Calculated properties

Pt4Au3 in R3m, rhombohedral, +2% uniaxial strain parallel to [0001]
functional: LDA
volume: 15.7 Å³/atom

TiNbCN in P4/mmm, tetragonal
functional: PET-MAD-S 1.6 (machine-learned potential)
volume: 10.5 Å³/atom

Cs2AgYF6 in Fm-3m, cubic
functional: GGA-PBEsol
volume: 19.3 Å³/atom

Mn2GeMoO7 in Cm, -3% biaxial strain in the (001) plane
functional: PET-OMat-S (machine-learned potential)
volume: 13.4 Å³/atom

ordered InP0.6As0.4 in I-4m2, tetragonal, +0.5% uniaxial strain parallel to [100]
functional: MACE-MPA-0 (machine-learned potential)
volume: 27.9 Å³/atom

ZrAl in P4/mmm, +1.6% uniaxial strain along [001]
functional: EAM (force field)
volume: 21.0 Å³/atom

ordered Sr0.5Ca0.5TiO3 in I-42m, tetragonal
functional: r2SCAN+D3(BJ)
volume: 11.4 Å³/atom

Te in Pm-3m, cubic
functional: SevenNet-0 (machine-learned potential)
volume: 32.7 Å³/atom
experiment: Te (P3121): volume = 33.99 Å³/atom (diffraction)

NbRuCoAg in Pmmm, orthorhombic
functional: MACE-MPA-0 (machine-learned potential)
remark: doubtful: it relaxed to a cell whose proportions differ from the given one's by over 8%
volume: 14.8 Å³/atom

MoRu in P-6m2, hexagonal, (0001)-plane biaxial strain: -1.2%
functional: GGA-PBEsol
volume: 14.1 Å³/atom

InTe in P-6m2
functional: LDA
volume: 33.6 Å³/atom
experiment: InTe (Fm-3m): volume = 29.22 Å³/atom (diffraction)

PdPt3 in Pm-3m
functional: GGA-PBEsol
volume: 14.9 Å³/atom

C15 YIr2 in Fd-3m, cubic, (001)-plane biaxial strain: +0.5%
functional: GGA-PBEsol
volume: 17.6 Å³/atom
experiment: unstrained YIr2 (Fd-3m): volume = 17.58 Å³/atom (diffraction)

ordered Sn0.5Si0.5S2 in P-3m1, trigonal
functional: MACE-MPA-0 (machine-learned potential)
volume: 49.6 Å³/atom

In3Ga2P3As2 in Imm2
functional: r²SCAN
volume: 24.5 Å³/atom

Ga7P6As in R3m
functional: GFN1-xTB (tight binding)
volume: 22.7 Å³/atom

BiSb3Se2Te4 in Cm, -0.8% biaxial strain in the (001) plane
functional: GGA-PBEsol
volume: 30.3 Å³/atom

beta-Si3N4 in P63/m
functional: GGA-PBE
volume: 10.6 Å³/atom
experiment: volume = 10.40 Å³/atom (295 K, diffraction)

ordered MgSe0.75S0.25 in Pm-3m, cubic
functional: GGA-PBE
volume: 20.1 Å³/atom

W4CS in I-4m2, tetragonal
functional: AM05
volume: 13.7 Å³/atom

K2CaC2O6 in R-3m, rhombohedral
functional: PBE+D3
volume: 14.1 Å³/atom
experiment: volume = 13.80 Å³/atom (diffraction)

YSc3Al2N6 in Cm, monoclinic, -0.5% uniaxial strain parallel to [001]
functional: PET-MAD-S 1.6 (machine-learned potential)
volume: 11.3 Å³/atom

W2MoCrC4 in Pmm2, -1.5% biaxial strain in the (001) plane
functional: MACE-MPA-0 (machine-learned potential)
volume: 9.7 Å³/atom

Fe2CoPd in P4/mmm, tetragonal
functional: GGA-PBE
volume: 12.7 Å³/atom

YSc2N3 in P-3m1
functional: GGA-PBEsol
volume: 12.2 Å³/atom

Sr2ZrTiO6 in P4/mmm, P4/mmm order with 67% unlike pairs
functional: rigid-ion Morse (force field)
volume: 13.2 Å³/atom

Ta2Nb5VN8 in P3m1, at 3 GPa
functional: r²SCAN
volume: 12.6 Å³/atom

TaW3S8 in Pmm2, orthorhombic, at a pressure of 8 GPa
functional: r2SCAN+D3(BJ)
volume: 16.5 Å³/atom

Ga3P2As in Imm2
functional: GGA-PBE
volume: 22.0 Å³/atom

TaNbCN in P3m1, trigonal, (10-10)-plane biaxial strain: -1.2%
functional: revPBE
volume: 13.8 Å³/atom

hexagonal-diamond Ge in P63/mmc, at 1.5 GPa
functional: Tersoff (force field)
volume: 22.2 Å³/atom
experiment: Ge (Fd-3m) at ambient pressure: volume = 22.64 Å³/atom (298 K, diffraction)

EuGa3Al in I4mm, tetragonal
functional: SevenNet-0 (machine-learned potential)
volume: 21.1 Å³/atom